DFT results

Task: estimate the optB86b-vdW result for Mn3Sn in P63/mmc.
Answer: spin moment per Mn atom 2.44 μB
As measured, it has an ordered moment of 3 μB (hexagonal, AB-stacked breathing kagome, for Mn, neutron diffraction).

Q: What does BLYP give for As2 Mn2 Sr1 in P-3m1?
A: The spin moment per Mn atom is 3.63 μB.
When it is measured, the ordered moment is 3.6 μB (trigonal CaAl2Si2-type, for Mn, neutron diffraction).

Task: estimate the r2SCAN+D4 result for Heusler Ru2MnGa in Fm-3m.
Answer: spin moment per Mn atom 2.99 μB

Q: What does PBEsol with its own U and V give for rutile manganese difluoride in P4_2/mnm (on the r2SCAN+U structure)?
A: The spin moment per Mn atom is 4.23 μB.
In the lab, MnF2 (P42/mnm) shows an ordered moment of 5.12 μB (for Mn, neutron powder diffraction).

Task: estimate the AM05 result for manganese germanium diphosphide chalcopyrite.
Answer: spin moment per Mn atom 3.17 μB

Q: What does rev-vdW-DF2 give for alpha-manganese monosulfide in Fm-3m?
A: The spin moment per Mn atom is 3.33 μB.
In the lab, MnS (Fm-3m) shows an ordered moment of 5 μB (α, for Mn, 4.2 K).

Task: estimate the r2SCAN result for MnV2O4 in Fd-3m.
Answer: spin moment per Mn atom 3.88 μB and spin moment per V atom 1.52 μB
In experiments on it, the ordered moment is 4.2 μB (for Mn, roughly, at 5 K, by neutron diffraction, on a powder) and the ordered moment is 1.3 μB (for V, roughly, at 5 K, by neutron diffraction, on a powder).

Task: estimate the vdW-DF3-opt2 result for Mn3Al2Si3O12 garnet.
Answer: spin moment per Mn atom 4.24 μB

Task: estimate the vdW-DF-cx result for Na2MnGe2Se6 in I4/mcm.
Answer: spin moment per Mn atom 4.09 μB

Task: estimate the RPBE result for MnNi in P4/mmm.
Answer: spin moment per Mn atom 3.28 μB and spin moment per Ni atom 0.00 μB
Experiment gives MnNi (tetragonal, P4/mmm) an ordered moment of 4 μB (for Mn, 0 K).

Q: What does r2SCAN+D4 give for alpha-manganese sulphate?
A: The spin moment per Mn atom is 4.19 μB.
In the lab, it shows an ordered moment of 4.8 μB (orthorhombic, for Mn, 4.2 K).

Q: What does r2SCANh give for orthorhombic bixbyite dimanganese trioxide?
A: The spin moment per Mn atom is 3.36 μB.
In the lab, it shows an ordered moment of 3.5 μB (for Mn, 2 K, neutron powder diffraction).